Simulation summary

Task: estimate the r2SCAN+rVV10 result for TlGaSe2 in Cc.
Answer: calculated least direct gap 1.68 eV

Task: estimate the DFT-HSE06 result for hexagonal Be2C2Mo in P63/mmc.
Answer: calculated least direct gap 0.17 eV

Task: estimate the DFT-r2SCAN result for monoclinic Ge2NbO6 in Pc.
Answer: calculated least direct gap 0.67 eV

Task: estimate the DFT-HSE06 result for orthorhombic BaCu2S3Sr in P212121.
Answer: calculated least direct gap 2.45 eV and density 4.66 g/cm³

Task: estimate the r2SCANh result for monoclinic GaO8TaTi2 in Pc.
Answer: calculated least direct gap 4.38 eV, calculated band gap with spin-orbit coupling 4.37 eV, density 6.34 g/cm³ and energy above competing phases 9 meV/atom

Task: estimate the r2SCAN+rVV10 result for monoclinic O5Sn3Ti in P2/c.
Answer: calculated least direct gap 0.28 eV

Q: What does DFT-HSE06 give for orthorhombic MgTe2Zn in Pna21?
A: The calculated least direct gap is 2.74 eV, the density is 4.56 g/cm³ and the energy above competing phases is 13 meV/atom.

Task: estimate the r2SCAN+U result for orthorhombic MgMo2O4 in Ima2.
Answer: calculated least direct gap 3.28 eV

Task: estimate the DFT-HSE06 result for cubic AlCr4LiS8 in F-43m.
Answer: calculated least direct gap 2.71 eV

Q: What does r2SCAN+U give for NaFeGa4O8 in P2/m?
A: The calculated least direct gap is 2.56 eV.

Q: What does DFT-HSE06 give for hexagonal AlBe4C2N in P63mc?
A: The calculated least direct gap is 4.39 eV.

Q: What does DFT-HSE06 give for Mg3Si4(BF4)6F16 in C2?
A: The calculated least direct gap is 10.35 eV.

Task: estimate the DFT-HSE06 result for orthorhombic B4O7Sr in P21212.
Answer: calculated least direct gap 9.65 eV, density 4.03 g/cm³ and energy above competing phases 13 meV/atom
As measured, B4O7Sr (Pmn21) has a density of 4 g/cm³.

Q: What does DFT-HSE06 give for rhombohedral MgN4SrZr2 in R-3m?
A: The calculated least direct gap is 2.25 eV.

Task: estimate the DFT-HSE06 result for K3TlSc2S6 in P-3m1.
Answer: calculated least direct gap 2.35 eV and density 3.52 g/cm³

Q: What does DFT-HSE06 give for monoclinic AlCuNd2O6 in P21/c (remark: 4f levels left out)?
A: The calculated least direct gap is 2.52 eV.

Task: estimate the DFT-r2SCAN result for BiGa3O6 in Cmc21.
Answer: calculated least direct gap 3.70 eV

Q: What does DFT-HSE06 give for orthorhombic CuFeO2 in Pna21?
A: The calculated least direct gap is 2.08 eV, the density is 5.25 g/cm³ and the energy above competing phases is 100 meV/atom.
When CuFeO2 (delafossite, R-3m) is measured, the density is 5.41 g/cm³ (natural mineral).

Q: What does DFT-HSE06 give for cubic NaSbSr in F-43m?
A: The calculated least direct gap is 2.23 eV.

Q: What does r2SCAN+rVV10 give for ZnAl2SnO6 in P1?
A: The calculated least direct gap is 2.07 eV.

Task: estimate the DFT-HSE06 result for MgZr2O5 in Cmcm.
Answer: calculated least direct gap 6.16 eV

Task: estimate the r2SCAN+U result for rhombohedral Cr3O6W in R3.
Answer: calculated least direct gap 2.19 eV

Q: What does r2SCAN+rVV10 give for rhombohedral Bi3InTe6 in R3m?
A: The calculated least direct gap is 0.80 eV.

Q: What does r2SCAN+rVV10 give for wurtzite GaSb?
A: The calculated least direct gap is 0.42 eV.
Experimentally, GaSb (P63mc) has a band gap of 0.84 eV (nanostructure, monochromated valence EELS onset).

Task: estimate the DFT-r2SCAN result for trigonal O4SiTa in P3.
Answer: calculated least direct gap 1.21 eV

Task: estimate the DFT-HSE06 result for TlLaO3 in Pnma.
Answer: calculated least direct gap 1.97 eV, density 8.64 g/cm³ and energy above competing phases 60 meV/atom

Task: estimate the DFT-HSE06 result for orthorhombic BiFr5H2 in Cmmm.
Answer: calculated least direct gap 0.65 eV

Task: estimate the DFT-HSE06 result for SrScAlTiO6 in P21/c.
Answer: calculated least direct gap 5.98 eV

Task: estimate the DFT-r2SCAN result for Ag2HfTiO5 in Cmcm.
Answer: calculated least direct gap 2.18 eV

Task: estimate the DFT-HSE06 result for AlPO4 in Cmcm.
Answer: calculated least direct gap 7.37 eV

Q: What does DFT-HSE06 give for orthorhombic InNaO4Sn in Pmc21?
A: The calculated least direct gap is 3.39 eV, the calculated band gap with spin-orbit coupling is 3.37 eV, the density is 6.19 g/cm³ and the energy above competing phases is -3 meV/atom.

Task: estimate the DFT-HSE06 result for rhombohedral O18Sc6Sr7Ti in R-3.
Answer: calculated least direct gap 4.97 eV